Computed values

CaFeP in Pnma by a learned potential, on a structure that the potential relaxed and DFT didn't → V_MLIP (MLIP-relaxed geometry, not DFT-relaxed) 17.86 Å^3/atom, ΔEf with both energy and relaxation from an ML potential instead of DFT -0.663 eV atom⁻¹, machine-learned force field energy above the hull of competing phases (MLFF-optimised geometry, not optimised by DFT) 199 meV/atom
Mg₂Ru₃AgSn₂ in P-4m2, #115 by a learned potential, on a structure that the potential relaxed and DFT didn't → V_MLIP (MLIP-relaxed geometry, not DFT-relaxed) 15.92 Å^3/atom, ΔEf with both energy and relaxation from an ML potential instead of DFT -0.171 eV atom⁻¹, machine-learned force field energy above the hull of competing phases (MLFF-optimised geometry, not optimised by DFT) 27 meV/atom
PbMn₂O₄ in Ama2, #40 by a learned potential, on a structure that the potential relaxed and DFT didn't → V_MLIP (MLIP-relaxed geometry, not DFT-relaxed) 12.27 Å^3/atom, ΔEf with both energy and relaxation from an ML potential instead of DFT -1.727 eV atom⁻¹, machine-learned force field energy above the hull of competing phases (MLFF-optimised geometry, not optimised by DFT) 59 meV/atom
Sc₃Rh₃Si in R-3, #148 by a learned potential, on a structure that the potential relaxed and DFT didn't → V_MLIP (MLIP-relaxed geometry, not DFT-relaxed) 16.00 Å^3/atom, ΔEf with both energy and relaxation from an ML potential instead of DFT -0.888 eV atom⁻¹, machine-learned force field energy above the hull of competing phases (MLFF-optimised geometry, not optimised by DFT) 206 meV/atom
Er₁₁Au₃ in P2₁/m, #11 by a learned potential, on a structure that the potential relaxed and DFT didn't → V_MLIP (MLIP-relaxed geometry, not DFT-relaxed) 26.31 Å^3/atom, ΔEf with both energy and relaxation from an ML potential instead of DFT -0.357 eV atom⁻¹, machine-learned force field energy above the hull of competing phases (MLFF-optimised geometry, not optimised by DFT) 44 meV/atom
Li₇Si₂AsO₁₀ in Cm, #8 by a learned potential, on a structure that the potential relaxed and DFT didn't → V_MLIP (MLIP-relaxed geometry, not DFT-relaxed) 9.83 Å^3/atom, ΔEf with both energy and relaxation from an ML potential instead of DFT -2.593 eV atom⁻¹, machine-learned force field energy above the hull of competing phases (MLFF-optimised geometry, not optimised by DFT) 21 meV/atom
BaBeO₂ in I-42d, #122 by a learned potential, on a structure that the potential relaxed and DFT didn't → V_MLIP (MLIP-relaxed geometry, not DFT-relaxed) 12.41 Å^3/atom, ΔEf with both energy and relaxation from an ML potential instead of DFT -2.843 eV atom⁻¹, machine-learned force field energy above the hull of competing phases (MLFF-optimised geometry, not optimised by DFT) 186 meV/atom
LiCoGe₂ in Cmcm, #63 by a learned potential, on a structure that the potential relaxed and DFT didn't → V_MLIP (MLIP-relaxed geometry, not DFT-relaxed) 14.33 Å^3/atom, ΔEf with both energy and relaxation from an ML potential instead of DFT -0.205 eV atom⁻¹, machine-learned force field energy above the hull of competing phases (MLFF-optimised geometry, not optimised by DFT) 64 meV/atom
Ag₂CuS₃ in R3m, #160 by a learned potential, on a structure that the potential relaxed and DFT didn't → V_MLIP (MLIP-relaxed geometry, not DFT-relaxed) 20.16 Å^3/atom, ΔEf with both energy and relaxation from an ML potential instead of DFT -0.044 eV atom⁻¹, machine-learned force field energy above the hull of competing phases (MLFF-optimised geometry, not optimised by DFT) 78 meV/atom
Sc2FeSi2 in Cmmm by a learned potential, on a structure that the potential relaxed and DFT didn't → V_MLIP (MLIP-relaxed geometry, not DFT-relaxed) 16.67 Å^3/atom, ΔEf with both energy and relaxation from an ML potential instead of DFT -0.460 eV atom⁻¹, machine-learned force field energy above the hull of competing phases (MLFF-optimised geometry, not optimised by DFT) 274 meV/atom
Mg2Ru3CuSn2 in P-4m2 by a learned potential, on a structure that the potential relaxed and DFT didn't → V_MLIP (MLIP-relaxed geometry, not DFT-relaxed) 15.38 Å^3/atom, ΔEf with both energy and relaxation from an ML potential instead of DFT -0.184 eV atom⁻¹, machine-learned force field energy above the hull of competing phases (MLFF-optimised geometry, not optimised by DFT) -7 meV/atom
Na₃SiO₄ in C2, #5 by a learned potential, on a structure that the potential relaxed and DFT didn't → V_MLIP (MLIP-relaxed geometry, not DFT-relaxed) 13.19 Å^3/atom, ΔEf with both energy and relaxation from an ML potential instead of DFT -2.217 eV atom⁻¹, machine-learned force field energy above the hull of competing phases (MLFF-optimised geometry, not optimised by DFT) 129 meV/atom
MgH₁₀SO₈ in P1, #1 by a learned potential, on a structure that the potential relaxed and DFT didn't → V_MLIP (MLIP-relaxed geometry, not DFT-relaxed) 8.62 Å^3/atom, ΔEf with both energy and relaxation from an ML potential instead of DFT -1.380 eV atom⁻¹
CsFeO3 in Pbcm by a learned potential, on a structure that the potential relaxed and DFT didn't → V_MLIP (MLIP-relaxed geometry, not DFT-relaxed) 18.41 Å^3/atom, ΔEf with both energy and relaxation from an ML potential instead of DFT -1.352 eV atom⁻¹, machine-learned force field energy above the hull of competing phases (MLFF-optimised geometry, not optimised by DFT) 151 meV/atom
MnRuAs in P4/nmm, #129 by a learned potential, on a structure that the potential relaxed and DFT didn't → V_MLIP (MLIP-relaxed geometry, not DFT-relaxed) 15.89 Å^3/atom, ΔEf with both energy and relaxation from an ML potential instead of DFT -0.302 eV atom⁻¹, machine-learned force field energy above the hull of competing phases (MLFF-optimised geometry, not optimised by DFT) 54 meV/atom; vs observed: MnRuAs (P-62m): volume = 14.76 Å³/atom (diffraction)
Pd₂CrO₆ in Pmn2₁, #31 by a learned potential, on a structure that the potential relaxed and DFT didn't → V_MLIP (MLIP-relaxed geometry, not DFT-relaxed) 10.24 Å^3/atom, ΔEf with both energy and relaxation from an ML potential instead of DFT -0.904 eV atom⁻¹, machine-learned force field energy above the hull of competing phases (MLFF-optimised geometry, not optimised by DFT) 38 meV/atom